DFT results

KLaSiSe$_{4}$ [P2$_{1}$, No. 4] / HSE06 hybrid DFT / calculated smallest direct band-gap energy E$_{g}$,dir 3.13 eV
TaOsSb [F-43m] / HSE06 hybrid DFT / calculated smallest direct band-gap energy E$_{g}$,dir 2.35 eV
CsAlTi$_{2}$O$_{6}$ [C2/c, No. 15] / r2SCAN+rVV10 / bulk modulus B 86 GPa
MgZrF6 [Imma] / r2SCAN meta-GGA / mass per unit volume 2.43 g/cm3 / signed distance to the hull of all other phases (positive above) 92 meV per atom / cohesive energy per atom 5.46 eV per atom
ferroelectric KDP (KH$_{2}$PO$_{4}$) / HSE06 hybrid DFT / calculated energy band gap 7.42 eV [measured: KH2PO4 (I-42d): band gap 6.95 eV (298 K)]
Nb2Ir2BeGa2 [P-4m2] / r2SCAN meta-GGA / mass per unit volume 10.87 g/cm3 / cohesive energy per atom 5.76 eV per atom
CsNiCrF$_{6}$ [Imma, No. 74] / a study of an altermagnet's splitting in HSE06 (with r2SCAN+U's k-mesh correction) / average altermagnetic splitting ⟨ΔE⟩ from HSE06 0.033 eV
Ag4 Pr1 Zn1 [R3m, No. 160] / r2SCAN meta-GGA (remark: 4f moments left out) / net magnetization 0.00 μB per atom
TbNiGe$_{3}$ [Cmmm, No. 65] / r2SCAN meta-GGA (remark: 4f moments left out) / net magnetization 0.00 μB per atom
CaGdMg2Au4 [P4/mmm] / r2SCAN meta-GGA / net magnetization 0.94 μB per atom
beta-NaFeO2-type LiGaSe$_{2}$ / r2SCAN meta-GGA / net Bader charge of selenium -1.00 e
URuB [Pnma, No. 62] / r2SCAN meta-GGA (remark: the magnetic order is undecided) / net magnetization 0.58 μB per atom
Cs2Co2O5 [R32] / r2SCAN+U / volume 22.3 A^3/atom
LiBaFeSe3 [P-1] / the learned potential PET-OMATPES, at its own relaxed structure and not DFT's / volume after relaxation with a machine learning potential 26.58 A^3/atom / E$_{f}$ (MLIP energies, MLIP-relaxed geometries) -1.295 eV per atom / ML-potential decomposition energy (negative if stable, all structures relaxed with the same potential) -6 meV per atom
Ac$_{2}$CoTiO$_{6}$ [Fm-3m, No. 225] / r2SCAN+U / volume 12.7 A^3/atom
FeB$_{2}$O$_{4}$ [R-3, No. 148] / r2SCAN+U / volume 8.6 A^3/atom
CuMn2O4 [Imma] / r2SCAN+rVV10 / net magnetization 1.00 μB per atom
LiClO$_{4}$ [P-43m, No. 215] / HSE06 hybrid DFT / calculated smallest direct band-gap energy E$_{g}$,dir 8.50 eV
AcAuSn [F-43m, No. 216] / r2SCAN meta-GGA / volume 30.7 A^3/atom
Li$_{4}$La$_{3}$Ge$_{4}$ [Immm, No. 71] / r2SCAN meta-GGA / shear elastic modulus 42 GPa / E 101 GPa
NiI2 [P-3m1] / r2SCAN+rVV10 / net magnetization 0.00 μB per atom
CsMgSb [P4/nmm, No. 129] / r2SCAN meta-GGA / mass per unit volume 4.21 g/cm3 / cohesive energy per atom 2.39 eV per atom
BaLa2O4 [P63/mmc] / r2SCAN meta-GGA / volume 17.8 A^3/atom
HgSe [Cmcm, No. 63] / HSE06 hybrid DFT / calculated smallest direct band-gap energy E$_{g}$,dir 2.30 eV [measured: HgSe (F-43m): band gap 0.0 eV (zero-gap material)]
MnFeBO4 [Pnma] / r2SCAN meta-GGA / net magnetization 0.00 μB per atom
Co$_{2}$B [P6$_{2}$22, No. 180] / r2SCAN meta-GGA / site magnetic moment (max.) 1.47 μB / magnetic polarization J 1.23 T / abs(P(E$_{F}$)) 72 % / min(E$_{non}$-FM) − E$_{FM}$ 65 meV per magnetic atom [measured: Co2B (Al2Cu type, I4/mcm): saturation moment per atom 0.507 μB (bulk magnetic measurements); Co2B (tetragonal CuAl2-type, I4/mcm): ordered moment 0.8 μB (for Co)]
perovskite SrCeO$_{3}$ / r2SCAN meta-GGA / ΔE$_{f}$ -3.43 eV per atom [measured: formation enthalpy -1687 kJ/mol (298.15 K, solution calorimetry in HCl + KI)]
CsKPd [P6$_{3}$/mmc, No. 194] / r2SCAN meta-GGA / ΔE$_{f}$ 0.09 eV per atom
HgAu$_{2}$SnSe$_{4}$ [I222, No. 23] / r2SCAN+rVV10 / calculated energy band gap 0.85 eV
LiAgS [Cmme, No. 67] / r2SCAN meta-GGA / volume 19.0 A^3/atom
FeNbCl$_{8}$ [Cmcm, No. 63] / r2SCAN+U+rVV10 / site magnetic moment (max.) 3.85 μB / magnetic polarization J 0.00 T / min(E$_{non}$-FM) − E$_{FM}$ -6 meV per magnetic atom
Cs$_{2}$CoO$_{3}$ [Cmcm, No. 63] / r2SCAN+rVV10 / site magnetic moment (max.) 2.75 μB / magnetic polarization J 0.00 T / min(E$_{non}$-FM) − E$_{FM}$ -369 meV per magnetic atom